Calculated properties

crystal & symmetry & theory & volume [Å³/atom] & measured \\
\hline
Na2UZr2Se6 & C2/m & r2SCAN+rVV10 & 25.4 & - \\
AgCs$_{2}$I$_{6}$Y & Fm$\bar{3}$m, cubic & r2SCAN+rVV10 & 42.8 & - \\
Na$_{4}$O$_{8}$Rh$_{3}$Sc & R$\bar{3}$m, rhombohedral & r2SCAN & 10.9 & - \\
As$_{2}$Li$_{3}$Sm & P$\bar{3}$m1, trigonal & r2SCAN & 18.0 & - \\
Bi5CoFe4O15 & P1 & r2SCAN+U & 13.5 & - \\
Ta3W2Mo3 & Immm & r2SCAN & 16.4 & - \\
AlLaZn$_{2}$ & Amm2, orthorhombic & r2SCAN & 20.6 & - \\
AuPd$_{2}$Y$_{3}$ & P2$_{1}$/m, monoclinic & r2SCAN & 22.8 & - \\
PSi$_{3}$Te$_{3}$Y$_{8}$ & R$\bar{3}$m, rhombohedral & r2SCAN+rVV10 & 28.0 & - \\
C7H7IN2O & C2/c & r2SCAN+rVV10 & 10.8 & - \\
AsCu$_{3}$ & P$\bar{3}$m1, trigonal & r2SCAN & 13.8 & AsCu3 (P-3c1): volume 13.48 Å³/atom (diffraction) \\
BiMoTi & Cmcm, orthorhombic & r2SCAN+rVV10 & 21.1 & - \\
Bi$_{3}$Ca$_{3}$Ga & Pnma, orthorhombic & r2SCAN+rVV10 & 30.7 & - \\
Y2BiPaO8 & P2/m & r2SCAN & 13.0 & - \\
BaF$_{4}$Mn & I4$_{1}$/amd, tetragonal & r2SCAN+U & 20.0 & BaF4Mn (Cmc21): volume 15.93 Å³/atom (255 K, diffraction) \\
Mn$_{3}$Rb$_{2}$Se$_{4}$ & Ibam, orthorhombic & r2SCAN+rVV10 & 27.1 & - \\